First-principles data

[EAM (force field)] Ti5MoFe6 in Immm, +1.2% uniaxial strain along [100]: mean atomic volume = 14.0 A^3/atom
[DFT-r2SCAN] tetragonal TiPt₇ in I4/mmm, under biaxial strain of +1% in the (001) plane: strain perpendicular to the (001) plane = -1.208 %
[PET-OMat-S+D3(BJ) (machine-learned potential)] tetragonal Be₂Cd₃SSe₄ in I4̄m2, under biaxial strain of +3% in the (001) plane: mean atomic volume = 23.2 A^3/atom
[DFT-HSE06] tetragonal Sr₄CaZn in P4/mmm: C33 = 20.75 GPa, C44 = 9.55 GPa, Hill-averaged Poisson ratio = 0.282, polycrystalline P-wave velocity = 2.995 km s⁻¹, vt (polycrystal) = 1.651 km s⁻¹, θD from the mean sound velocity = 153.3 K
[PET-OMat-S (machine-learned potential)] tetragonal V₂Pt₃Zn in P4/mmm, under biaxial strain of +0.8% in the (110) plane: mean atomic volume = 14.5 A^3/atom
[BEEF-vdW] Ba2IrNiZn6 in R-3m, +2% uniaxial strain along [1-100]: N(E) within ~0.2 eV of EF = 0.391 states/eV per atom
[PET-OMat-S (machine-learned potential)] cubic TiRu₄In in F4̄3m: E_form = 0.05 eV atom⁻¹
[DFT-PBEsol] orthorhombic Hf₂ZnAl in Amm2: mean atomic volume = 18.2 A^3/atom
[DFT-PBEsol] MgPtNiIn in F-43m, -1% uniaxial strain along [111]: mean atomic volume = 15.3 A^3/atom
[DFT-PBEsol] trigonal Sr₂SH₂ in P3̄m1: min. optical phonon freq. at Γ (imag. as negative) = 101.2 cm^-1, absorption edge at α = 10 μm⁻¹ = 3.099 eV, power reflection coefficient at 589 nm = 15.50 %, optical constant n at 589 nm = 2.299, k (589 nm) = 0.000, optical constant n at 193 nm = 2.109
[DFT-PBEsol] layered LiCrO₂ in R3̄m (remark: not the ground state): maximum local spin moment = 2.805 μ_B; vs experiment: ordered moment 2.68 μB (for Cr, neutron diffraction)
[MN15-L] monoclinic C₁₀H₆B₂F₄N₄ in C2/m: calculated energy gap = 4.22 eV